{"formula": "BiSbSTe₂", "sg": "R3m", "xc": "PBE+D3(BJ)", "lowest Γ-point phonon frequency excluding acoustic modes (imaginary reported as negative) [cm⁻¹]": 47.11}
{"formula": "CuZn", "case": "slab cut parallel to the (110) plane, thickness of about 8 Å, with substitution of the outermost Cu by Ni", "xc": "PBE", "N(E) within ~0.2 eV of E_F [states/eV per atom]": 0.499}
{"formula": "CaHF", "sg": "F4̄3m", "case": "Ca-site Ba (Ba_Ca), 1 of 8 replaced", "xc": "WC", "calculated widest DOS gap near the Fermi level E_F [eV]": 4.069, "calculated highest occupied to lowest unoccupied eigenvalue gap [eV]": 4.069}
{"formula": "In₂NP", "sg": "Pmc2₁", "case": "(110) surface, film thickness 6.6 Å", "xc": "WC", "ionization potential [eV]": 5.17}
{"formula": "BiYO₃", "sg": "P3m1", "case": "(112̄0) surface, film thickness 5.6 Å", "xc": "HSE06@PBE", "calculated band gap [eV]": 3.49, "observed": "BiYO3 (defective fluorite-type cubic, Fm-3m): smallest direct gap 3.6 eV (film, spectroscopic ellipsometry and optical transmission)"}
{"formula": "Zn₄SiGe₃N₈", "sg": "P1", "xc": "PET-MAD-S 1.6 (machine-learned potential)", "incompressibility [GPa]": 170}
{"formula": "AlGaAs₂", "sg": "Cm", "xc": "PBEsol", "a [Å]": 17.45, "cell length b [Å]": 4.015, "unit cell dimension c [Å]": 8.030, "density [g/cc]": 4.486, "average nearest-neighbour interatomic distance [Å]": 2.454, "conventional unit cell angle β [degrees]": 103.3}
{"formula": "In", "sg": "I-43d", "case": "(001) surface, 3.9 Å film", "xc": "r²SCAN", "surface energy per unit area [J/m2]": 0.48, "observed": "In (phase not stated): mean surface energy 0.674 J/m² (high temperature, printed temperature unit doubtful)"}